Relaxed structures from a DFT study of Au on Mo's site in MoS2 (R3m)

They can include metastable forms and reference structures, such as a clean host or a free molecule. Learned potentials proposed many of the starting structures, and made any amorphous part.

A periodic cell (AuMo15S32, charge -3, net moment 2 μB), relaxed in DD-RSH-CAM with forces of up to 0.12 eV/Å left:
48
Lattice="6.3508 -3.6667 -6.1949 0 7.3333 -6.1949 6.3508 3.6667 6.1949" pbc="T T T"
S 6.28 -1.613 -7.772
S 4.755 0.978 -7.77
S 7.933 0.97 -7.752
S 3.22 3.63 -7.769
S 1.71 6.251 -7.763
S 6.352 3.67 -7.749
S 9.498 3.653 -7.742
S 4.801 6.39 -7.748
S 7.92 6.403 -7.739
S 11.05 6.367 -7.726
Mo 7.918 -0.8 -6.195
Mo 9.499 1.841 -6.199
Mo 3.207 1.851 -6.203
Mo 6.344 1.856 -6.204
Mo 11.061 4.528 -6.199
Mo 4.778 4.564 -6.202
Mo 7.921 4.573 -6.201
Mo 3.266 7.262 -6.194
Mo 6.344 7.313 -6.197
Mo 9.462 7.317 -6.196
S 6.353 3.669 -4.659
S 9.496 3.651 -4.656
S 7.919 6.399 -4.654
S 11.048 6.364 -4.668
S 6.283 -1.603 -4.615
S 4.756 0.982 -4.634
S 7.932 0.976 -4.644
S 3.223 3.627 -4.635
S 1.724 6.244 -4.618
S 4.805 6.383 -4.643
S 3.138 1.819 -1.509
S 6.334 1.823 -1.53
S 9.511 1.82 -1.521
S 4.747 4.568 -1.531
S 7.935 4.58 -1.527
S 6.33 7.321 -1.519
Au 0.466 0.286 0.006
Mo 4.745 2.735 0
Mo 7.92 2.739 0
Mo 11.029 2.888 -0.004
Mo 6.332 5.483 0
Mo 8.012 8.103 -0.004
S 3.139 1.819 1.509
S 6.333 1.822 1.531
S 9.515 1.819 1.515
S 4.744 4.567 1.533
S 7.94 4.581 1.525
S 6.33 7.326 1.508

A periodic cell (AuMo15S32, charge -2, net moment 3 μB), relaxed in DD-RSH-CAM with forces of up to 0.11 eV/Å left:
48
Lattice="6.3508 -3.6667 -6.1949 0 7.3333 -6.1949 6.3508 3.6667 6.1949" pbc="T T T"
S 6.354 -1.688 -7.768
S 4.764 0.968 -7.753
S 7.944 0.968 -7.753
S 6.353 3.677 -7.752
S 1.762 6.377 -7.756
S 10.945 6.376 -7.757
S 3.216 3.661 -7.745
S 9.49 3.661 -7.746
Mo 4.773 -0.842 -6.221
Mo 7.939 -0.841 -6.221
Mo 3.196 1.853 -6.202
Mo 6.355 1.861 -6.209
Mo 9.513 1.854 -6.202
Mo 1.698 4.547 -6.18
Mo 11.011 4.547 -6.181
Mo 4.793 4.587 -6.202
Mo 7.916 4.587 -6.202
S 6.355 -1.75 -4.711
S 4.772 0.952 -4.664
S 7.937 0.952 -4.664
S 6.354 3.672 -4.659
S 3.238 3.644 -4.642
S 9.471 3.644 -4.642
S 1.825 6.344 -4.569
S 10.883 6.342 -4.568
S 4.823 6.411 -4.642
S 7.885 6.41 -4.641
S 4.814 -0.92 -1.564
S 7.894 -0.921 -1.563
S 9.535 1.85 -1.529
S 3.174 1.851 -1.53
S 6.354 1.852 -1.536
S 4.77 4.61 -1.537
S 7.938 4.61 -1.537
S 6.354 7.377 -1.498
Mo 3.309 0.01 0
Mo 6.355 -0.002 -0.01
Mo 9.4 0.008 0.001
Mo 4.766 2.775 -0.008
Mo 7.944 2.775 -0.007
Mo 6.355 5.521 0.003
Au 6.353 10.484 0.075
S 3.165 1.86 1.505
S 6.355 1.852 1.521
S 9.545 1.859 1.505
S 4.764 4.604 1.532
S 7.944 4.604 1.532
S 6.354 7.365 1.518

A periodic cell (AuMo15S32, net moment 1 μB), relaxed in DD-RSH-CAM with forces of up to 0.16 eV/Å left:
48
Lattice="6.3508 -3.6667 -6.1949 0 7.3333 -6.1949 6.3508 3.6667 6.1949" pbc="T T T"
S 6.351 -1.648 -7.792
S 4.759 0.988 -7.754
S 7.947 0.982 -7.752
S 3.216 3.663 -7.752
S 6.354 3.688 -7.749
S 9.492 3.659 -7.75
S 1.692 6.394 -7.71
S 11.012 6.392 -7.711
Mo 4.785 -0.824 -6.226
Mo 7.929 -0.839 -6.231
Mo 3.184 1.857 -6.2
Mo 6.354 1.872 -6.208
Mo 9.523 1.851 -6.2
Mo 1.69 4.512 -6.178
Mo 11.021 4.51 -6.178
Mo 4.787 4.593 -6.199
Mo 7.923 4.592 -6.199
Mo 9.415 7.33 -6.193
S 6.349 -1.71 -4.698
S 4.768 0.966 -4.665
S 7.938 0.956 -4.67
S 6.354 3.68 -4.656
S 3.238 3.646 -4.63
S 9.472 3.641 -4.632
S 1.753 6.359 -4.609
S 4.816 6.414 -4.638
S 7.89 6.411 -4.636
S 10.953 6.355 -4.607
S 4.807 -0.921 -1.566
S 7.9 -0.923 -1.567
S 9.541 1.845 -1.53
S 3.17 1.851 -1.538
S 6.357 1.85 -1.545
S 4.771 4.598 -1.539
S 7.939 4.599 -1.539
S 6.354 7.343 -1.503
Mo 3.291 0.005 0
Mo 6.356 0.01 -0.01
Mo 4.767 2.765 -0.011
Mo 7.946 2.769 -0.01
Mo 6.356 5.499 0.005
Au 6.353 10.472 0.07
S 3.16 1.863 1.505
S 6.356 1.851 1.524
S 9.55 1.857 1.503
S 4.765 4.588 1.534
S 7.946 4.59 1.535
S 6.354 7.328 1.529
